formula; symmetry; system; expt.; method; remark; mean atomic volume [A^3/atom]
TaSi; I41md; -; -; TM; -; 16.7
VPd2Pt; P4/mmm; -2.4% equibiaxial strain in (100); -; SevenNet-l3i5 (machine-learned potential); -; 14.7
BeMg2Zn2Te5; R3m; -; -; PET-OMAD-S+D3(BJ) (machine-learned potential); -; 27.7
ScIn3; Fm-3m; -; ScIn3 (Pm-3m): volume 22.18 Å³/atom (diffraction); LDA; -; 22.6
Al5Bi3Se3; Pmm2; -; -; GGA-PBEsol; -; 29.7
ordered Ge0.5Si5.5C; R3m; ε_[0001] = -1.6%, uniaxial; -; r2SCAN+rVV10; -; 17.2
SrGeF; R-3m; -; -; SevenNet-0+D3(BJ) (machine-learned potential); -; 21.4
BaSrPt2Ga2; P-3m1; -; -; r2SCAN+SOC; -; 25.4
Pt6GaGe; I-42m; -; -; r²SCAN; -; 15.1
AgAsSe2; R3m; -; AgAsSe2 (R-3m): volume 22.54 Å³/atom (diffraction); LDA; -; 20.3
Ru2FePd5; I4/mmm; -; -; LDA; not the ground state; 13.6
Mg4ZnO5; I4/mmm; +2.4% biaxial strain in the (001) plane; -; GGA-PBEsol; -; 9.7
PbSi5; Imm2; -; -; GGA-PBEsol; -; 22.6
K2TiTeO6; Fm-3m; -; -; mBEEF; -; 12.1
SnO2; P42/nmc; -; SnO2 (P42/mnm): volume 11.92 Å³/atom (diffraction); r²SCAN; -; 11.4
ordered AlP0.5As0.5; R-3m; -; -; r²SCAN; -; 22.5
MgRhZnGa; F-43m; -; -; LDA; -; 14.1
Y2AlInI8; P-1; -; -; r2SCAN+rVV10; -; 41.4
PdSbAs; Pmn21; +1.6% equibiaxial strain in (001); -; GGA-PBEsol; -; 21.3
Mg3La3Sc3CdIn2; Imm2; -; -; MACE-MPA-0 (machine-learned potential); -; 26.7
RuN2; Pnnm; ε_[001] = +4.5%, uniaxial; -; SCAN; -; 9.2
CrVO4-type GaPO4; Cmcm; -; GaPO4 (P3121): volume 12.74 Å³/atom (293 K, diffraction); SOGGA11; -; 11.1
Li3AgGe2O6; P21; -; -; HSE; -; 12.0
WNi2Al; P63/mmc; -; -; WC; -; 12.8